{"formula": "alpha-Mn₃O₄", "case": "-0.75% strain applied along the [001] axis", "experiment": "unstrained Mn3O4 (spinel, I41/amd): saturation moment per atom 0.2643 μB (single crystal, magnetometry)", "xc": "PBE", "remark": "not the ground state", "magnetic moment [μB per atom]": 1.86}
{"formula": "cubic HgCr₂S₄", "sg": "Fd-3m, No. 227", "experiment": "saturation moment per atom 0.757 μB (spinel, 4 K)", "xc": "LDA", "magnetic moment [μB per atom]": 0.85}
{"formula": "trigonal CrS₂", "sg": "P-3m1, No. 164", "xc": "HSE06", "magnetic moment [μB per atom]": 0.72}
{"formula": "KLaCrO4", "sg": "Cmmm", "case": "spins alternating (001) planes", "xc": "PBE", "magnetic moment [μB per atom]": 0.08}